Calculated properties

BiNbO4 (space group Cmc2_1, no. 36) (uniaxially strained by +2.25% along [010]) was studied in HSE, where its volume equals 14.2 Å³ per atom. Experimentally, unstrained BiNbO4 (P-1) has a volume of 13.55 Å³/atom (diffraction). Within SevenNet-l3i5 (machine-learned potential), Y6C3Se2S (space group C2/m, no. 12) is found to have a volume of 19.9 Å³ per atom. Within HSE06+D3(BJ), HfZr2Se6 (space group R-3) is found to have a volume of 23.7 Å³ per atom. Hf2Zr2CN3 (space group P3m1, no. 156) was studied in GGA-PBEsol, where its elastic constant C33 equals 558.3 GPa, its elastic constant C44 equals 126.3 GPa, its Poisson's ratio (Hill average) equals 0.244, its longitudinal speed of sound in a polycrystal equals 6.737 km/s, its transverse speed of sound in a polycrystal equals 3.923 km/s and its elastic Debye temperature equals 568.5 K. Cs2SnCl4Br2 (space group C2/m, no. 12) was studied in vdW-DF2, where its bulk modulus equals 15 GPa. BaAuSi (space group P-6m2, no. 187) was studied in GGA-PBEsol, where its resistivity from phonons at 300 K (in the basal plane) equals 31.51 μΩ cm, its resistivity from phonons at 300 K (along c) equals 314.7 μΩ cm, its electron-phonon coupling constant λ equals 0.680 and its electrons' mean free path at 300 K equals 3.931 nm. Hf3MoRu2 (space group P4/mmm) was studied in HSE12s, where its volume equals 17.2 Å³ per atom. Al2PBi (space group I-42d, no. 122) was studied in GGA-PBEsol (remark: doubtful), where its mean electron mass equals 0.31 electron masses. DyHBr2 (space group P6_3/mmc, no. 194) was studied in HSE06+D3(BJ), where its largest spin moment on one atom equals 4.883 μB. ZrSn5N8 (space group R-3m, no. 166) was studied in DD-RSH-CAM, where its computed smallest direct gap equals 1.815 eV. CuAg2 (space group Fmmm, no. 69) was studied in EAM (force field) (remark: doubtful: the cells may differ in a second way, such as a distortion that only some of them made, so their differences needn't come from the stated change), where its volume equals 15.7 Å³ per atom. TiCoPtAl (space group I-4m2, no. 119) was studied in PET-OMat-S (machine-learned potential), where its elastic constant C44 equals 86.51 GPa, its Poisson's ratio (Hill average) equals 0.336, its longitudinal speed of sound in a polycrystal equals 5.216 km/s, its transverse speed of sound in a polycrystal equals 2.590 km/s and its elastic Debye temperature equals 360.3 K. PtNi3Al4 (space group Im-3m, no. 229) was studied in r²SCAN, where its lattice constant a equals 5.851 Å, its density equals 7.945 g/cm³ and its mean distance to the nearest neighbour equals 2.533 Å. Ta3AlC2 (space group P6_3/mmc, no. 194) (uniaxial strain ∥ [0001]: +1.5%, transverse dimensions constant) was studied in r²SCAN, where its lowest optical phonon at the zone centre (negative if imaginary) equals 47.82 cm⁻¹. CaGa2B2O7 (space group R32, no. 155) was studied in HSE, where its energy of formation equals -2.45 eV per atom. InAlS2 (space group P-1) was studied in WC, where its energy of formation equals -0.86 eV per atom.